Na2SrP4O12 (P4/nbm): theory against experiment

Volume: calculated: DFT-r2SCAN 12.74 Å³/atom | experiment: 12.74 Å³/atom (diffraction)